lanarkite-type Pb2MoO5
functional: DFT (PBE)
volume: 19 Å³ per atom
lab value: volume = 17.19 Å³/atom (293 K, diffraction)

MoNi, (110) film, about 11 Å thick ({100} on the underlying cubic axes)
functional: r2SCAN meta-GGA
calculated band gap: 0.0 eV

tetragonal PdPb2 in I4/mcm, no. 140, neutral lead vacancy defect, 24-atom cell
functional: r2SCAN meta-GGA
mean outward shift of the defect site's first shell of neighbours: -0.029 Å
largest shift of a host atom: 0.225 Å

CoFe in Cmmm, (010) surface, 12.0 Å film
functional: EAM (force field)
surface energy: 1.8 J/m²

MgZnO2 in R3m, (11-20) surface, 6.4 Å film
functional: AM05
remark: doubtful: it includes the strain energy of another functional's geometry
surface energy: 1.3 J/m²

cubic ZnCd3Te4 in P-43m, no. 215
functional: DFT (PBEsol)
highest zone-centre vibration of the computed cell: 168.0 cm⁻¹
energy of mixing from ZnTe and CdTe in the F-43m structure: 6.426 meV/atom

SnSi2CGe2 in P3m1
functional: DFT (PBEsol)
volume: 19 Å³ per atom

orthorhombic WMo2(010) slab in Fmmm, no. 69, 6.7 Å film
functional: MACE-MPA-0 (machine-learned potential)
surface energy: 3.0 J/m²

hexagonal WAl5 in P6_322, no. 182, neutral tungsten vacancy defect, 36-atom cell
functional: r2SCAN+rVV10
density of states within about 0.4 eV of the Fermi level: 0.246 states/eV per atom

GaN, (110) film, about 11 Å thick, with In for the outermost Ga
functional: DFT (PBEsol)
electron affinity: 4.5 eV

Heusler LiPd2Ge
functional: r2SCAN meta-GGA
density of states within about 0.4 eV of the Fermi level: 0.429 states/eV per atom

monoclinic MgCd5SSe2Te3 in Cm, no. 8
functional: DFT (PBE)
density: 5.032 g/cm³
mean distance to the nearest neighbour: 2.675 Å
lattice constant a: 16.59 Å
lattice constant b: 4.497 Å
lattice constant c: 10.65 Å
β of the conventional cell: 105.6 °